According to HSE06, lithium neptunium oxide (LiNpO₄) (R3̄m, rhombohedral) has a calculated band gap of 2.64 eV.
At the r2SCAN+rVV10 level, CaLiSiPN₄ (I4̄, tetragonal) shows a cell volume per atom of 10.7 Å³/atom.
According to r2SCAN+rVV10, barium gold mercury antimonide (Ba₂AuHgSb₂) (P6̄m2, hexagonal) has an E_f of -0.90 eV atom⁻¹.
According to r2SCAN, LiPtSn (F-43m) has a ρ of 9.11 g/cm³, an energy relative to competing phases of 82 meV atom⁻¹, an E_coh of 4.09 eV atom⁻¹ and a DOS at E_F of 0.44 per eV per atom.
According to r2SCAN+rVV10, TiBr₂Cl₄ (P1, triclinic) has a cell volume per atom of 31.1 Å³/atom.
According to HSE06, CsTaB₂O₆ (R3̄m, rhombohedral) has a calculated direct band gap of 4.56 eV and a calculated E_g (with SOC) of 4.52 eV.
According to r2SCAN+rVV10, rhombohedral Sn₂K₂O₃ (R3̄m, rhombohedral) has an E_f of -1.63 eV atom⁻¹.
At the r2SCAN level, A15 V3Ir (Pm-3n) shows an E_f of -0.56 eV atom⁻¹.
According to r2SCAN, matlockite-type SrClF (P4/nmm) has a cell volume per atom of 19.8 Å³/atom. In experiments on it, the volume is 19.74 Å³/atom (diffraction).
According to r2SCAN+rVV10 with independent particles and G0W0's gap, at long wavelengths, AlSbO3 (R-3) has a static birefringence Δn (IPA) of 0.088 and a n(0) (IPA) of 1.84.
According to r2SCAN+rVV10, PtPI (F4̄3m, cubic) has a ρ of 7.08 g/cm³, an energy relative to competing phases of 203 meV atom⁻¹ and an E_coh of 3.99 eV atom⁻¹.
According to r2SCAN+rVV10, potassium vanadium fluoride (K₅V₃F₂₀) (P1̄, triclinic) has a cell volume per atom of 13.8 Å³/atom.